DFT results

Formula; Space group; System; Theory; Remark; Result; measured
rhombohedral Al3GaPAs3; R3m; (11-20) surface plane, 10.0 Å thick layer; PBE+D3(BJ); doubtful: it includes the strain energy of another functional's geometry; surface formation energy 0.99 J/m²; -
GaAl4P5; R3m; -; PBEsol; -; atomic volume 20.4 Å³ per atom; -
aluminium arsenide (AlAs); -; -; MS2; -; atomic volume 23.0 Å³ per atom; volume 22.67 Å³/atom (diffraction)
rhombohedral InScY2N4; R3m; carbon substituting for nitrogen (C_{N}) (next to 3 In and 3 Y), doped with 6.25% carbon; PBEsol; -; "a 3.362 Å; lattice parameter c 32.27 Å; average bond length at the dopant site (6 nearest neighbors) 2.359 Å; volume change per atom 0.716 %"; -
1T-PtSSe; -; chlorine substituting for sulfur (Cl_{S}), doped with 25% chlorine; r²SCAN+rVV10; -; DOS within ~0.4 eV of EF 0.303 states/eV per atom; -
Cd3MgZn2O6; P31m; (10-10) surface, 15.2 Å film; r²SCAN+D4; -; IP 5.82 eV; -
hexagonal AlTi2N; P6_3/mmc; neutral interstitial oxygen (O_{i}), 32-atom cell, μi = μi(pure element); SevenNet-l3i5 (machine-learned potential); -; ΔEf -2.93 eV; -
HfSiC2; P63mc; neutral Si-on-C antisite (next to 1 Hf and 3 Si), 32-atom cell, from the pure elements; MACE-MPA-0 (machine-learned potential); doubtful: it relaxed to a cell whose proportions differ from the given one's by over 8%; ΔEf 0.63 eV; -